PET-OMat-S (machine-learned potential) predicts that Li4BN2Cl (P4/mmm, No. 123) (remark: without LO-TO splitting) has an ω_max(Γ) of 1653 cm^-1.
GGA-PBE gives orthorhombic iron tetraboride a calculated band-gap energy of 0.0 eV. In the lab, it shows a band gap of 0 eV (a metal, no gap).
HSE06@PBE predicts that W5S6Se4 (Cm, No. 8) (-2.4% biaxial strain parallel to (001)) has a calculated minimum direct energy gap of 1.857 eV.
SCAN gives Ge2Pb3C3Sn2 (P3m1, No. 156) a DOS within ~0.2 eV of EF of 0.211 states/eV per atom.